Calculated properties

With r2SCAN+D3(BJ), we obtain for BiSSbTe2 [No. 8] (-2% uniaxial strain along [010]) a cell volume per atom of 30.6 Å3/atom. Calculations on Si [No. 11] with GFN1-xTB (tight binding) yield a cell volume per atom of 22.7 Å3/atom. When Si (Fd-3m) is measured, the volume is 20.02 Å³/atom (298 K, diffraction). With r2SCAN+SOC, we obtain for F5InSn [No. 71] a cell volume per atom of 20.5 Å3/atom. Calculations on PbSe2Sn [No. 123] (-0.8% biaxial strain in the (001) plane) with sX-LDA yield a cell volume per atom of 26.9 Å3/atom. With optB86b-vdW, we obtain for Mo3Ti5 [No. 25] a cell volume per atom of 16.1 Å3/atom. Calculations on BaAgBSe3 [C2/m] (at 6 GPa) with DFT (PBEsol) yield a cell volume per atom of 21.6 Å3/atom. With DFT (PBEsol), we obtain for Al2CuO4 [No. 227] a cell volume per atom of 9.4 Å3/atom. In the lab, it shows a volume of 9.40 Å³/atom (diffraction). Calculations on CS14 [No. 166] (at 1.5 GPa) with vdW-DF-cx yield a cell volume per atom of 22.4 Å3/atom. In experiments on CS14 (R-3m) at ambient pressure, the volume is 25.30 Å³/atom (diffraction). With DFT (PBEsol), we obtain for Cu2GeSr [No. 166] a cell volume per atom of 19.8 Å3/atom. With BKS (force field), we obtain for moganite (O2Si) (+3% biaxial strain in the (100) plane) (remark: doubtful) a cell volume per atom of 12.6 Å3/atom. In experiments on unstrained O2Si (C2/c), the volume is 12.67 Å³/atom (298 K, diffraction). With DFT (PBEsol), we obtain for CaSn2Sb [P4/mmm] (-1.5% biaxial strain in the (001) plane) a cell volume per atom of 25.7 Å3/atom. Calculations on Cd2Zn3Te5 [R3m] with r2SCAN meta-GGA yield a cell volume per atom of 31.2 Å3/atom.